First-principles data

Task: estimate the LDA result for RhCu₅ [R32, No. 155].
Answer: near-Fermi-level density of states (DOS, window half-width ≈ 0.4 eV) 0.534 states/eV per atom

Task: estimate the PET-OMAD-S (machine-learned potential) result for Sn2Zr3Se8 [C2/m] (remark: without LO-TO splitting).
Answer: highest-frequency Γ mode without LO–TO splitting 244 1/cm

Q: What does PBEsol give for TiNbMoZn [P4mm, No. 99]?
A: The lowest zone-center optical phonon frequency (negative if imaginary) is 144.6 1/cm.

Q: What does HSE06+D3(BJ) give for ordered HfS₁.₂Se₀.₈ [C2/m, No. 12]?
A: The calculated Eg is 1.51 eV.
Experiment gives HfS1.2Se0.8 (alloy, CdI2-type layered hexagonal, P-3m1) a band gap of 1.66 eV (300 K, optical absorption).